Computed values

At the r2SCAN+rVV10 level, ZnPdSb₂F₁₆ [P1̄, No. 2] shows an E_form of -2.22 eV per atom.
At the r2SCAN+U+rVV10 level, HgFe₁₂O₁₃Cl₁₂ [P1̄, No. 2] shows an E_form of -1.37 eV per atom.
At the PBE level, Ba₂Au [P3̄m1, No. 164] shows an E_form of -0.54 eV per atom.
According to r2SCAN+rVV10, rock-salt rubidium hydride [Fm3̄m, No. 225] has an E_form of -0.28 eV per atom. As measured, it has a formation enthalpy of -52.3 kJ/mol (powder, tabulated standard enthalpy of formation).